DFT results

| Crystal | Symmetry | System | Method | Remark | Result | measured |
|---|---|---|---|---|---|---|
| SiGe | P-6m2 | - | DFT-LDA | - | computed E_gap 0.40 eV | Si0.5Ge0.5 (alloy, amorphous): optical gap 1.45 eV (film, hydrogenated a-Si,Ge:H, about 50 at.% Ge, glow discharge, Tauc plot) |
| MnTe | P63/mmc | +3% biaxial strain in the (11-20) plane | WC | - | magnetic moment per atom 0.00 μB per atom | - |
| cubic Laves phase Ir2Ca | - | - | GGA-PBE | - | cell length a 7.582 Å; theoretical density 12.94 g/cm3; mean distance to the closest neighbouring atom 2.835 Å | a = 7.545 Å (powder) |
| HgCdS2 | P-4m2 | - | GGA-PBE | - | V/N 26.5 Å³ per atom | - |
| NbCrCSi | R3m | 4.5 GPa | GGA-PBE | - | magnetic moment per atom 0.12 μB per atom | - |
| τ-manganese aluminum | - | - | PET-OMat-S (machine-learned potential) | - | c44 119.1 GPa | - |
| beryllium | P63/mmc | +0.8% (0001) biaxial strain | GGA-PBEsol | - | V/N 8.0 Å³ per atom | unstrained Be (P63/mmc): volume 8.11 Å³/atom (diffraction) |
| C7Sn | P3m1 | - | GFN1-xTB (tight binding) | without LO-TO splitting | highest Γ-point phonon frequency 1226 cm^-1 | - |
| zinc-blende GaBi | F-43m | +1% uniaxial strain along [110], other dimensions held | PW91 | - | average DOS within approximately ±0.2 eV of the Fermi level 0.098 states/eV per atom | - |
| Ti3Hf3C4 | P3m1 | - | MACE-MPA-0 (machine-learned potential) | - | V/N 14.0 Å³ per atom | - |
| NbVS4 | Cmmm | 8 GPa | GGA-PBE | - | average DOS within approximately ±0.2 eV of the Fermi level 0.612 states/eV per atom | - |
| GaAlCdS4 | I-4 | (110) plane strained biaxially by -3%, remaining dimensions unchanged | GGA-PBEsol | - | directionally averaged hole effective mass (harmonic mean) 0.448 m_0; E_strained − E_unstrained 13.80 meV atom⁻¹; mean in-plane stress (negative in compression) -3.369 GPa | - |